Q: What does DFT-r2SCAN give for a (001)-oriented monoclinic Ba4Pd11Cd2 surface (C2/m)?
A: The work function Φ is 1.58 eV.

Task: estimate the DFT-r2SCAN result for CsYNi4As4 (P4/nmm).
Answer: crystal density 6.41 g/cm3, cohesive energy 4.12 eV/atom and total density of states (TDOS) at EF 0.47 per eV per atom

Task: estimate the rev-vdW-DF2 result for rhombohedral FrSbO3 (R-3).
Answer: volume 22.1 Å³ per atom

Task: estimate the DFT-PBE result for the (110) surface of PaIr3 (Pm-3m).
Answer: γ_surf 2.37 J/m²

Task: estimate the DFT-r2SCAN result for a (10-10)-oriented hexagonal Hf3Nb2Ga3 surface (P6_3/mcm).
Answer: work function Φ 4.80 eV

Q: What does our DFT code (r2SCAN, Freysoldt) give for the 4-fold vacancy in HfO2 (Δμ(O) = −4.5 eV)?
A: The thermal ionization energy of the first trapped electron is 2.15 eV, the effective correlation energy U is 0.404 eV and the BE is 0.000 eV.

Task: estimate the optB86b-vdW result for trigonal NaGaP2S6 (P312).
Answer: crystal density 2.67 g/cm3 and E_compound − E_competing phases 17 meV/atom

Task: estimate the DFT-PBE result for a (001)-oriented tetragonal KLiIr4B4 surface (P4/mmm) (terminated at a different atomic plane).
Answer: γ_surf 0.68 J/m²

Q: What does DFT-PBE give for orthorhombic LuAsTe (Cmcm)?
A: The crystal density is 7.08 g/cm3, the E_compound − E_competing phases is 58 meV/atom, the cohesive energy is 4.19 eV/atom and the total density of states (TDOS) at EF is 0.31 per eV per atom.

Task: estimate the DFT-r2SCAN result for K2SbF5 (Cmcm).
Answer: EST (hole) 1.45 eV and self-trapped hole (STH) level above Ev 3.19 eV

Task: estimate the DFT-r2SCAN result for orthorhombic Lu2Pt (Pnma).
Answer: crystal density 13.06 g/cm3, E_compound − E_competing phases -57 meV/atom, cohesive energy 5.83 eV/atom and total density of states (TDOS) at EF 0.79 per eV per atom

Q: What does VASP (PBEsol with hybrid band edges) give for ZnSe–ZnTe mixed crystal with 11% ZnTe and Li impurities at a density of 10^17.3 cm⁻³ (growth conditions: 800 °C, anion share 0.8)?
A: The log10 of the hole concentration in cm⁻³ is 16.23, the acceptor ionization energy EA is 0.0779 eV, the solid solubility as log10(atoms/cm³) is 20.40 and the dopant chemical potential relative to saturation is -0.587 eV.

Task: estimate the DFT-r2SCAN result for Ge-doped Si(001) with −1% applied strain in As ambient (Δμ_As = −0.1 eV).
Answer: surface energy σ 0.492 J/m², Δμ at which the surface clears -0.975 eV, averaged surface stress 1.85 N/m, distance in Δμ to the closest phase boundary 0.87 eV and segregation energy E_seg -0.00341 eV

Q: What does DFT-r2SCAN give for orthorhombic BaLa3Al4Ge2 (Amm2)?
A: The E_compound − E_competing phases is 37 meV/atom and the total density of states (TDOS) at EF is 0.33 per eV per atom.

Task: estimate the DFT-r2SCAN result for Cs3Mg2F7 (I4/mmm).
Answer: calculated energy band gap 7.46 eV

Task: estimate the DFT-r2SCAN result for RbAcTiO4 (P4/nmm).
Answer: net magnetization 0.00 Bohr magnetons per atom

Q: What does DFT-r2SCAN give for hexagonal ThCu2Sn (P6_3/mmc)?
A: The E_f is -0.42 eV/atom.

Task: estimate the DFT code (LDA, charged gate) result for Cl|Ge1Si2|CN at −2% strain with 6×10¹² electrons per cm².
Answer: bandgap Stark shift 86 meV

As measured, NaSbF6 (Fm-3m) has a volume of 17.13 Å³/atom (diffraction).
Q: What does DFT-r2SCAN give for NaSbF6 (R-3)?
A: The volume is 15.2 Å³ per atom.

Task: estimate the DFT-r2SCAN result for tetragonal RhVO4 (I4_1md).
Answer: crystal density 5.96 g/cm3, E_compound − E_competing phases 18 meV/atom and cohesive energy 5.41 eV/atom

Q: What does DFT-r2SCAN give for CsRbZnO2 (Ima2)?
A: The E_compound − E_competing phases is 22 meV/atom.

Q: What does DFT-HSE06 give for rhombohedral SrHgO2 (R-3m)?
A: The calculated energy band gap is 3.97 eV.

Q: What does r2SCAN+rVV10 give for a (001)-oriented tetragonal CsLaBe4N4 surface (P4/mbm)?
A: The E_vac − E_VBM is 1.29 eV.

Q: What does DFT-r2SCAN give for hexagonal CaRu6P4 (P-6m2)?
A: The volume is 13.9 Å³ per atom.

Task: estimate the DFT-r2SCAN result for trigonal Zr2PTe2 (P-3m1).
Answer: crystal density 5.89 g/cm3, E_compound − E_competing phases -16 meV/atom, cohesive energy 5.14 eV/atom and total density of states (TDOS) at EF 0.32 per eV per atom

Task: estimate the r2SCAN+rVV10 result for a (111)-oriented cubic BaAcTl2 surface (Fm-3m).
Answer: γ_surf 0.73 J/m²

Task: estimate the DFT code (PBEsol) result for SiO2: α-quartz with 1 B added, and 1 O and 1 Si removed, in charge state −1, structure 17e48a.
Answer: E_rel (start = 0) -4.06 eV

Task: estimate the DFT-r2SCAN result for BaPdGa (P213).
Answer: E_f -0.70 eV/atom

Task: estimate the DFT-PBE result for the H-Si-NH-Si(O)(O)-PH2 dimer structure at a strain of −1%.
Answer: destabilisation due to strain and steric congestion 0.79 eV per dimer and IE 4.19 eV

Experimentally, La3Nb2N6 (I4/mmm) has a volume of 15.17 Å³/atom (155 K, diffraction).
Q: What does DFT-r2SCAN give for tetragonal La3Nb2N6 (I4/mmm)?
A: The volume is 15.2 Å³ per atom.

Q: What does DFT-r2SCAN give for tetragonal NbRh (P4/mmm)?
A: The crystal density is 10.40 g/cm3, the E_compound − E_competing phases is 0 meV/atom, the cohesive energy is 6.39 eV/atom and the total density of states (TDOS) at EF is 0.79 per eV per atom.

Q: What does DFT-r2SCAN give for Li2SrMo2N4 (R-3m)?
A: The crystal density is 6.28 g/cm3 and the cohesive energy is 4.71 eV/atom.